crystal & space group & theory & static εr & measured \\
\hline
monoclinic Ba₂ZnSi₂O₇ & C2/c, monoclinic & revPBE & 11.2 & static permittivity 7 (polycrystal, microwave measurement) \\
lawrencite (FeCl₂) & R3̄m, rhombohedral & PBE0 & 5.6 & - \\